DFT (LDA) predicts that B4N3Sb (No. 25) (remark: doubtful: it includes the strain energy of another functional's geometry) has a formation energy of 0.0 eV per atom.

SevenNet-0 (machine-learned potential) gives TlInZr2O6 (No. 38) a formation energy of -2.3 eV per atom.

DFT-r2SCAN predicts that NaTlSe2 (No. 119) has a formation energy of -0.3 eV per atom.

PET-MAD-S 1.6 (machine-learned potential) predicts that GeCuPF (No. 123) has a lowest optical phonon at the zone centre (negative if imaginary) of -199.9 cm⁻¹.

GFN1-xTB (tight binding) predicts that 27R-silicon carbide (No. 160) (+1.6% uniaxial deformation along [11-20]) has a hole mass (harmonic mean over directions) of 0.861 m_e. Experiment gives unstrained SiC (α, P63mc) a hole mass of 1 m_e (weighted average).

DFT (LDA) gives alpha-tin (+1.5% equibiaxial strain in (001), other strain components zero) (remark: without LO-TO splitting) a highest zone-center phonon frequency of 185 cm⁻¹. Measurements on Sn (alpha (diamond cubic), Fd-3m) find a highest zone-centre phonon of 196.7 cm⁻¹ (film, 300 K, Raman mapping).

revPBE predicts that a sheet of PtTe2 (+2% biaxial strain in its plane) has an energy relative to the unstrained cell of 8.751 meV/atom and a mean in-plane stress, positive in tension of 1.526 N/m.

GFN1-xTB (tight binding) predicts that ordered Ge0.875Si0.125 (No. 156) (under uniaxial strain of -2.25% in the [11-20] direction, other dimensions fixed) has a lowest optical phonon at the zone centre (negative if imaginary) of 40.34 cm⁻¹.